First-principles data

DFT (r2SCAN) gives V5Cu4 (space group I4/mmm, tetragonal) a mean atomic volume of 13 Å3/atom.

DFT (r2SCAN) gives Nb2ZnN (space group Cmcm, orthorhombic) a mean atomic volume of 14 Å3/atom.

r²SCAN+D4 predicts that GaSiTe (space group R-3m, rhombohedral) has a mean atomic volume of 27 Å3/atom.

HSEsol gives RhTaO4 (space group P2/c, monoclinic) a mean atomic volume of 11 Å3/atom.

r²SCAN+rVV10 gives Sn9Te10 (space group P4/mmm) a mean atomic volume of 32 Å3/atom.

DFT (r2SCAN) gives Ba3Pt2TiO9 (space group P63/mmc, hexagonal) a mean atomic volume of 14 Å3/atom.

r²SCAN+rVV10 gives AsTe (space group Fm-3m, cubic) a mean atomic volume of 25 Å3/atom.

DFT (r2SCAN) predicts that TlSc8Se3S9 (space group Cm, monoclinic) has a mean atomic volume of 24 Å3/atom.

DFT (r2SCAN) predicts that TiSi5O12 (space group C2, monoclinic) has a mean atomic volume of 13 Å3/atom.

DFT (r2SCAN) gives IrPdGa2 (space group Fm-3m) a mean atomic volume of 14 Å3/atom.

DFT (LDA) predicts that Hf6Pd16Al7 (space group Fm-3m, cubic) has a mean atomic volume of 15 Å3/atom.

r²SCAN+rVV10 gives BiZr4Te3 (space group Pmmn, orthorhombic) a mean atomic volume of 26 Å3/atom.

r²SCAN+rVV10 predicts that beta-antimony(III) bromide has a mean atomic volume of 33 Å3/atom. In the lab, it shows a volume of 34.31 Å³/atom (diffraction).

DFT (r2SCAN) predicts that Na3CuNb2Sb2O12 (space group P-1, triclinic) has a mean atomic volume of 13 Å3/atom.

DFT (r2SCAN) gives Ni2PtAl2Ge (space group P4/mmm, tetragonal) a mean atomic volume of 13 Å3/atom.

DFT (r2SCAN) predicts that CaNi4Ga6 (space group P-6m2, hexagonal) has a mean atomic volume of 15 Å3/atom.

r²SCAN+rVV10 gives Ba2XeO6 (space group P-3m1, trigonal) a mean atomic volume of 15 Å3/atom.

HSE06+D3 gives TlIn7P8S32 (space group P2, monoclinic) a mean atomic volume of 23 Å3/atom.

hybrid DFT (HSE06) gives YSc7V8O32 (space group I-42m, tetragonal) a mean atomic volume of 12 Å3/atom.

r²SCAN+D4 predicts that AgCuSb2S4 (space group P21/m, monoclinic) has a mean atomic volume of 22 Å3/atom.

r²SCAN+D4 gives AgTe (space group Pmmn) a mean atomic volume of 26 Å3/atom. When AgTe (Pnma) is measured, the volume is 25.74 Å³/atom (diffraction).

DFT (r2SCAN) gives BaZr4NbRu2Bi (space group P4/nmm) a mean atomic volume of 24 Å3/atom.

DFT (r2SCAN) gives Bi2Hf46O94(O2) (space group Imm2, orthorhombic) a mean atomic volume of 11 Å3/atom.

r²SCANh predicts that Cu2MoTe4 (space group I-42m, tetragonal) has a mean atomic volume of 29 Å3/atom.